Calculated properties

Bi2ZnB2O7 (space group Pba2); vdW-DF2; calculated band gap 2.5 eV; vs expt.: Bi2ZnB2O7 (phase not stated): band gap = 3.03 eV
BaZnOS (space group Cmcm); revPBE+D3; calculated band gap 2.4 eV; vs expt.: band gap = 3.9 eV (powder, diffuse reflectance)
huntite-type GdFe3(BO3)4, on the r2SCAN+U structure; B3LYP; calculated band gap 3.7 eV
corundum-type Mg4Ta2O9; HSE06+D3; calculated band gap 6.0 eV
trigonal Te (space group P3_121); rev-vdW-DF2; calculated band gap 0.0 eV; vs expt.: band gap = 0.33 eV
Rb(H2SeO3)(HSeO3) (space group P212121), on the r2SCAN structure; G0W0@PBE; calculated band gap 6.9 eV; vs expt.: optical gap = 4.84 eV (single crystal, 293 K, optical absorption edge)
cubic BaZrO3 (space group Pm-3m); r2SCANh; calculated band gap 4.6 eV; vs expt.: band gap = 5.0 eV (perovskite, powder, optical spectroscopy)
BaGa4Se7 (space group Pc), on the r2SCAN+rVV10 structure; G0W0@PBE; calculated band gap 2.8 eV; vs expt.: band gap = 2.64 eV